At the hybrid DFT (HSE06) level, ordered Sr₀.₅Ca₀.₅SnO₃ (space group Imm2) shows a computed direct band gap of 3.802 eV.
At the N12-SX level, TiSi4C5 (space group P3m1) shows a computed direct band gap of 2.304 eV.
According to GW (G0W0@r2SCAN), ordered CdSe₀.₁₂₅Te₀.₈₇₅ (space group P4̄2m) has a computed direct band gap of 1.600 eV.
At the SCAN level, PbGaIO₆ (space group P312) (ε_biax = +0.5% in the (0001) plane) shows a computed direct band gap of 2.384 eV.
At the rev-vdW-DF2 level, HgZnMgO₃ (space group P2/m) (uniaxial strain ε = -1% along [001]) shows a computed direct band gap of 0.967 eV.
At the r2SCAN+D3(BJ)-ATM level, Cs2Rb2OIBr (space group I4mm) shows a computed direct band gap of 1.506 eV.
According to DFT (r2SCAN), ordered Mg₀.₅Cd₀.₅Te (space group P4̄m2) has a computed direct band gap of 1.954 eV.
According to hybrid DFT (HSE06), BeZn5Se6 (space group P3m1) has a computed direct band gap of 2.644 eV and a directional harmonic mean hole mass ⟨1/mh*⟩⁻¹ of 0.376 m0.
According to HSE06+D3(BJ), ordered InSe₀.₇₅S₀.₂₅ (space group R3m) has a computed direct band gap of 1.246 eV, a directional harmonic mean hole mass ⟨1/mh*⟩⁻¹ of 0.262 m0, a G_Hill of 18.86 GPa, an E_VRH of 47.63 GPa, an elastic tensor component C11 of 78.42 GPa and an elastic tensor component C12 of 26.00 GPa.
At the DFT (LDA) level, nitrogen(IV) oxide (space group P1̄) (at 4 GPa) shows a computed direct band gap of 1.784 eV.
According to hybrid DFT (HSE06), BiSc₂NaO₆ (space group R3) (at 16 GPa) has a computed direct band gap of 3.934 eV.
According to GW (G0W0@r2SCAN), Cs2TlInBr4 (space group P2/m) has a computed direct band gap of 4.597 eV.
According to HSE06+D3, mercury(I) fluoride (space group I4/mmm) (at 8 GPa) has a computed direct band gap of 3.565 eV.
At the vdW-DF-cx level, LuY₃Ba₄O₁₀ (space group Cm) shows a computed direct band gap of 2.758 eV.
Experiment gives unstrained TeO2 (alpha-TeO2 (paratellurite), P41212) a smallest direct gap of 3.79 eV (powder, diffuse reflectance spectroscopy). According to HISS, γ-TeO2 (space group P212121) (+1.5% shear strain between [010] and [001]) has a computed direct band gap of 5.098 eV.
Experimentally, SnCaN2 (R-3m) has a band gap of 2.3 eV (UV-vis diffuse reflectance). According to hybrid DFT (HSE06), SnCaN₂ (space group I4̄2d) has a computed direct band gap of 2.391 eV.